Simulation summary

Compound	Symmetry	System	Functional	Atomic volume [Å^3/atom]	expt.
As1 Be2 Li2 P1	P4mm, no. 99	-	DFT (PBEsol)	13.4	-
ordered Mg₀.₂₅Cd₀.₇₅S	P3m1, no. 156	under uniaxial strain of -1.5% in the [0001] direction	HSE06 hybrid DFT	24.7	-
Ag3 Na3 Sb2	R3̄m, no. 166	under uniaxial strain of +1% in the [0001] direction	vdW-DF2	28.5	-
Cd3 S1 Te3 Zn1	R3m, no. 160	(112̄0)-plane biaxial strain: -3%	HSE06 hybrid DFT	30.1	-
MgZn2O3	P3m1	+1.5% biaxial strain in the (0001) plane	DFT (PBEsol)	12.0	-
Mg1 O3 V1	Cmcm, no. 63	(100)-plane biaxial strain: +1.6%	HISS	14.0	unstrained Mg1 O3 V1 (Cmmm): volume = 13.88 Å³/atom (diffraction)
La1 Pb1 Zr1	P4/nmm, no. 129	-	r2SCAN meta-GGA	30.0	-
Al2NP	Pmn21	-	PET-MAD-S 1.6 (machine-learned potential)	14.6	-
Al1 Si1 Sr1 Zn2	C2, no. 5	-	OFR2	19.2	-
ordered WTe₁.₂₅Se₀.₇₅	Cm, no. 8	-	r²SCAN+rVV10	23.9	-
CdHg4Se2Te3	R3m	-	PBE0	32.8	-
GeSi3	R3m	-1.6% biaxial strain in the (0001) plane	Tersoff (force field)	20.2	-